Ca2ReRh3 [R-3m]
functional: r²SCAN
mean density of states in a window of roughly ±0.4 eV centred on E_F: 0.535 states/eV per atom

Kr [P63/mmc], at 8 GPa
functional: HSE06+D3
density: 4.793 g cm⁻³
mean nearest-neighbor separation: 3.450 Å
minimum nearest-neighbour distance for Kr: 3.450 Å
experiment: Kr (fcc, Fm-3m) at ambient pressure: density = 3.09 g/cm³

CaCoGe [No. 129], P = 6 GPa
functional: r²SCAN
atomic volume: 17 Å³/atom

BaSrPb2S4 [No. 10]
functional: r²SCAN
mean bond length between the S site and its 6 nearest neighbours: 3.058 Å

Ca3V2O6 [No. 167]
functional: GGA-PBEsol
mean density of states in a window of roughly ±0.4 eV centred on E_F: 0.443 states/eV per atom
spin polarization ratio near the Fermi energy: 72.01 %
maximum local spin moment: 1.459 Bohr magnetons

C16H11BrO [No. 14]
functional: rVV10
hole effective mass (harmonic mean over directions): 4.393 m_e

GeSiCSn [No. 24], -1% strain applied along the [010] axis
functional: HSE
calculated min. direct gap: 1.382 eV
hole effective mass (harmonic mean over directions): 0.255 m_e
energy relative to the unstrained structure: 0.879 meV atom⁻¹
longitudinal stress in uniaxial tension (+) or compression (−): -1.547 GPa

HfWZr2Si4 [No. 25], fixed HfWTi2Si4 cell
functional: DFT-LDA
calculated band-gap energy: 0.0 eV

Ta7Ru [No. 139]
functional: vdW-DF2
mean density of states in a window of roughly ±0.2 eV centred on E_F: 0.956 states/eV per atom

β-Li3PO4 [Pmn21], -1% uniaxial strain along [100]
functional: DFT-LDA
atomic volume: 9 Å³/atom
experiment: unstrained Li3PO4 (Pmn21): volume = 9.72 Å³/atom (diffraction)

TiMoFe2As4 [Pm], on the lattice of CrMoFe2As4
functional: r²SCAN
calculated band-gap energy: 0.0 eV

Li2CdSn [No. 216], fixed Li2MgSn cell
functional: GGA-PBEsol
mean density of states in a window of roughly ±0.2 eV centred on E_F: 0.107 states/eV per atom

HfTiZr4Si4 [No. 83]
functional: GGA-PBEsol
atomic volume: 18 Å³/atom

PbZnSbF [P4/nmm]
functional: GGA-PBEsol
density: 8.109 g cm⁻³
mean nearest-neighbor separation: 2.639 Å
lattice constant a: 4.168 Å
lattice parameter c: 9.745 Å
mean bond length between the Pb site and its 4 nearest neighbours: 2.546 Å

Y3Ta2N5O2 [No. 139], P = 5 GPa
functional: GGA-PBEsol
atomic volume: 13 Å³/atom

Mn6NiAl [No. 200]
functional: r2SCAN+rVV10
magnetization M: 2.8 μB per atom

kesterite Cu2ZnGeTe4
functional: r²SCAN
lattice constant a: 6.023 Å
lattice parameter c: 11.99 Å
density: 5.922 g cm⁻³
mean nearest-neighbor separation: 2.579 Å
d_min(Te–first shell): 2.554 Å
distance from tellurium to the furthest atom in its first coordination sphere: 2.646 Å
experiment: Cu2ZnGeTe4 (stannite, I-42m): density = 6.067 g/cm³ (300 K, X-ray)

AgCu2I4 [No. 111]
functional: GFN1-xTB (tight binding)
B_0: 21 GPa

Sc2GeO5 [No. 15], +2% strain along the [010] axis, no transverse cell relaxation
functional: r²SCAN
remark: without LO-TO splitting
ω_max(Γ): 825 cm^-1

BaPdAgGa [No. 160]
functional: GGA-PBEsol
atomic volume: 24 Å³/atom

Cs2LiYI6 [No. 225]
functional: GGA-PBEsol
atomic volume: 41 Å³/atom

scandium thiophosphate [No. 2], ε_biax = -0.75% in the (001) plane
functional: r2SCAN+D3(BJ)
lattice constant a: 6.141 Å
lattice parameter b: 6.385 Å
lattice parameter c: 6.676 Å
density: 2.625 g cm⁻³
mean nearest-neighbor separation: 2.114 Å
d_min(P–first shell): 1.995 Å

C20Br14N4 [No. 2], P = 3 GPa
functional: rVV10
remark: doubtful
hole effective mass (harmonic mean over directions): 1.806 m_e

Ga2Al4P3As3 [No. 6]
functional: GGA-PBEsol
calculated min. direct gap: 1.280 eV